With HSE06+D3, we obtain for ordered TeI0.5Br0.5 (space group C2/m, no. 12) a volume of 33.0 Å^3/atom.
With r2SCAN+rVV10, we obtain for Cs2SiAs2 (space group Ibam, no. 72) a theoretical density of 4.22 g/cm³, a decomposition energy ΔE_d (compound minus competing phases) of -95 meV atom⁻¹ and a cohesive energy of 3.12 eV atom⁻¹.
With DD-r2SCANH with spin-orbit coupling, we obtain for WSi2N4 (space group P6_3/mmc, no. 194) a smallest vertical gap relative to the band gap E_g, both from DD-r2SCANH of 0.17 eV.
Calculations on YSc2Be2P2 (space group R-3m, no. 166) with r²SCAN yield a theoretical density of 3.54 g/cm³, a cohesive energy of 4.86 eV atom⁻¹ and a density of states at the Fermi level of 0.291 per eV per atom.
With r²SCAN, we obtain for CaCoC (space group P4_2/mmc, no. 131) a net magnetization of 0.00 μB per atom.
Calculations on TiNiP (space group Pnma, no. 62) with r²SCAN yield an rms Fermi velocity of 1.92 10⁵ m/s.
Calculations on Nb2CN (space group P-6m2, no. 187) with GGA-PBEsol yield an E_f of -0.80 eV atom⁻¹.
With r²SCAN, we obtain for CsGaO2 (space group C2/c, no. 15) a volume of 21.6 Å^3/atom.
Measurements on IrSi3As3 (Cm) find a smallest direct gap of 1.55 eV (powder, diffuse reflectance). With HSE, we obtain for IrSi3As3 (space group Cm, no. 8) a calculated E_g^dir of 2.06 eV.
Calculations on ScZr (space group Pmma, no. 51) with r²SCAN yield a theoretical density of 4.75 g/cm³, a cohesive energy of 4.85 eV atom⁻¹ and a density of states at the Fermi level of 1.374 per eV per atom.
Calculations on RbSnBr3 (space group Imma, no. 74) with r2SCAN, of the electrons alone, at long wavelengths yield a linear birefringence of 0.113 and an index of refraction of 2.283.
As measured, PbTiO3 (P4mm) has an electronic permittivity of 7 (300 K). With r²SCAN, we obtain for PbTiO3 (space group R-3c) an ε_∞ of 7.59.
With r²SCAN, we obtain for CsYP2O7 (space group P2_1/c, no. 14) a calculated electronic band gap of 5.90 eV.
Calculations on Hf2Ge2Te5Se (space group Cm) (gap: G0W0, wavelength: 1064, thickness: 500) with r2SCAN+rVV10 with independent particles and G0W0's gap, at long wavelengths yield a static refractive index in the independent-particle approximation of 3.60 and an IPA birefringence Δn(0) in the static limit of 0.553.
Calculations on La2NiN2 (space group I4/mmm, no. 139) with r2SCAN+rVV10 yield a theoretical density of 7.19 g/cm³, a decomposition energy ΔE_d (compound minus competing phases) of -35 meV atom⁻¹, a cohesive energy of 5.89 eV atom⁻¹ and a density of states at the Fermi level of 0.18 per eV per atom.
Calculations on FeGe2 (space group I4/mcm, no. 140) with r²SCAN yield a volume of 14.3 Å^3/atom.